Computed values

NbIr (space group Cmcm) was studied in PBEsol, where its resistivity at 300 K equals 29.1 μΩ cm.
Within PBEsol, Co2GaAl (space group Fm-3m, No. 225) is found to have a resistivity at 300 K of 5.4 μΩ cm.
Within PBEsol, Ta2WMoC4 (space group P3m1) (on the lattice of Ta2WMoN4) is found to have a resistivity at 300 K of 52.0 μΩ cm.
Within PBEsol, Sr2Ge3Al5 (space group P-4m2) is found to have a resistivity at 300 K of 41.7 μΩ cm.
TiZr2Si2 (space group P4/mbm, No. 127) was studied in PBEsol, where its resistivity at 300 K equals 44.2 μΩ cm.
YZrGe (space group P4/nmm, No. 129) was studied in r2SCAN, where its resistivity at 300 K equals 58.7 μΩ cm.
Within r2SCAN, LaZn2GaAl (space group Imm2, No. 44) is found to have a resistivity at 300 K of 18.1 μΩ cm.
Within PBEsol, InTi2Mo (space group P4/mmm) is found to have a resistivity at 300 K of 34.1 μΩ cm.
Within PBEsol, La2Ir (space group P-3m1, No. 164) is found to have a resistivity at 300 K of 34.7 μΩ cm.
Within PBEsol, Y3HfAl8 (space group P3m1, No. 156) is found to have a resistivity at 300 K of 32.3 μΩ cm.
Within PBEsol, HfPt3 (space group Pm-3m) (on the lattice of TiPt3) is found to have a resistivity at 300 K of 5.6 μΩ cm.
trigonal BaSi2 (+1.5% (0001) biaxial strain) was studied in PBEsol, where its resistivity at 300 K equals 30.4 μΩ cm.
Within r2SCAN, SiP (space group I4mm, No. 107) (same cell size and shape as GeP) is found to have a resistivity at 300 K of 10.6 μΩ cm.
Within PBEsol, Ir2ZnAl (space group P4/mmm, No. 123) is found to have a resistivity at 300 K of 3.0 μΩ cm.
ZrCuGe2 (space group P4/nmm, No. 129) was studied in r2SCAN, where its resistivity at 300 K equals 23.9 μΩ cm.
Experimentally, Pt2Si (I4/mmm) has a resistivity of 35.2 μΩ cm (film, 295 K, four-point probe). Pt2Si (space group I4/mmm, No. 139) was studied in PBEsol, where its resistivity at 300 K equals 4.2 μΩ cm.
Experimentally, ZrAl (Cmcm) has a resistivity of 105 μΩ cm (293 K). Within r2SCAN, ZrAl (space group Pnma, No. 62) is found to have a resistivity at 300 K of 60.2 μΩ cm.
Within PBEsol, V3TaRu2 (space group P4/mmm) is found to have a resistivity at 300 K of 56.3 μΩ cm.
Within r2SCAN, Zr2GaC MAX phase (remark: doubtful) is found to have a resistivity at 300 K of 29.3 μΩ cm.
Within r2SCAN, Ge3C (space group R3m, No. 160) ([11-20] axis strained uniaxially by -2.25%) (remark: doubtful) is found to have a resistivity at 300 K of 55.9 μΩ cm.
TaSn (space group I4/mmm, No. 139) (same cell size and shape as VSn) was studied in PBEsol, where its resistivity at 300 K equals 70.0 μΩ cm.
Mg2HfZrAu4 (space group P4/mmm, No. 123) was studied in r2SCAN, where its resistivity at 300 K equals 26.7 μΩ cm.
Within r2SCAN, MgScSe2 (space group R-3m, No. 166) is found to have a resistivity at 300 K of 48.1 μΩ cm.
Within r2SCAN, Zr6InGa (space group Pm-3, No. 200) is found to have a resistivity at 300 K of 59.0 μΩ cm.
Within r2SCAN, RhIr3 (space group Cmmm) is found to have a resistivity at 300 K of 5.7 μΩ cm.
Within PBEsol, NbW (space group Cmmm, No. 65) (2.5 GPa) is found to have a resistivity at 300 K of 4.2 μΩ cm.
AgCu5 (space group P4/mmm, No. 123) was studied in r2SCAN, where its resistivity at 300 K equals 2.2 μΩ cm.
Within PBEsol, HfAu2Zn (space group P4/mmm) is found to have a resistivity at 300 K of 15.9 μΩ cm.
Within r2SCAN, Ca3InO (space group Pm-3m, No. 221) (2 GPa) is found to have a resistivity at 300 K of 37.3 μΩ cm.
Within PBEsol, Hf4AlN2Te (space group P-6m2, No. 187) is found to have a resistivity at 300 K of 31.7 μΩ cm.
When unstrained Mo (bcc, Im-3m) is measured, the resistivity is 5.03 μΩ cm (273 K). Mo ([001] axis strained uniaxially by +3%) was studied in r2SCAN, where its resistivity at 300 K equals 6.0 μΩ cm.
Zr2W3N5 (space group P-6m2, No. 187) was studied in PBEsol, where its resistivity at 300 K equals 53.1 μΩ cm.